TbRhIn5 (P4/mmm): theory against experiment

Volume. Measurements give 22.48 Å³/atom (293 K, diffraction). Calculations give 22.77 Å³/atom with r2SCAN meta-GGA and 23.47 Å³/atom with DFT (PBE).